r2SCAN+rVV10 gives tetragonal LaScSi (I4/mmm) a volume of 25 Å³/atom.
GGA-PBE gives orthorhombic Au3Ge5Sr2 (Ibam) a volume of 22 Å³/atom.
r2SCAN+D4 gives CuHS (P-3m1) a volume of 14 Å³/atom.
As measured, BaNb2O6 (P21/c) has a volume of 13.86 Å³/atom (diffraction). r2SCAN+rVV10 predicts that monoclinic BaNb2O6 (C2/m) has a volume of 14 Å³/atom.
r2SCAN+rVV10 predicts that rhombohedral In2Pb2Te3 (R-3m) has a volume of 33 Å³/atom.
GGA-PBEsol gives BaPdH3 (Pm-3m) a volume of 12 Å³/atom.
r²SCAN predicts that hexagonal As4BeRh6 (P-6m2) has a volume of 15 Å³/atom.
r²SCAN gives rhombohedral MoS2Se2 (R-3) a volume of 24 Å³/atom.
In experiments on BaS (Fm-3m), the volume is 32.58 Å³/atom (diffraction). r²SCAN predicts that hexagonal BaS (P63/mmc) has a volume of 33 Å³/atom.
r2SCAN+rVV10 gives tetragonal AlLiPo2 (P-4m2) a volume of 32 Å³/atom.
r²SCAN gives orthorhombic Ni2Si6Tb (Cmcm) a volume of 15 Å³/atom.
In the lab, AgAlS2 (P3m1) shows a volume of 18.14 Å³/atom (diffraction). r2SCAN+D4 gives AgAlS2 (Ibam) a volume of 21 Å³/atom.
r2SCAN+rVV10 predicts that monoclinic AsHSi (P21/m) has a volume of 19 Å³/atom.
r2SCAN+D4 predicts that monoclinic BrO5ScZr2 (P21/c) has a volume of 14 Å³/atom.
r²SCAN predicts that rhombohedral Se2SnSr (R-3m) has a volume of 30 Å³/atom.
r2SCAN+rVV10 predicts that trigonal AlNiSi2 (P3m1) has a volume of 15 Å³/atom.
r2SCAN+rVV10 gives Ga3PTe3 (Pc) a volume of 27 Å³/atom.
r²SCAN gives trigonal Nb3RbS6 (P-3m1) a volume of 25 Å³/atom.
r²SCAN predicts that trigonal O9Sr3Ta2Zn (P-3m1) has a volume of 13 Å³/atom.
r2SCAN+rVV10 gives monoclinic CaLa2S4 (Cc) a volume of 23 Å³/atom.
r2SCAN+rVV10 predicts that triclinic CuI7 (P1) has a volume of 37 Å³/atom.
r2SCAN+rVV10 predicts that orthorhombic AsSrTl (Pnma) has a volume of 29 Å³/atom.
r²SCAN predicts that tetragonal AlCu2RuSi (P4mm) has a volume of 12 Å³/atom.
r²SCAN gives LuScAu2Ge2 (P3m1) a volume of 19 Å³/atom.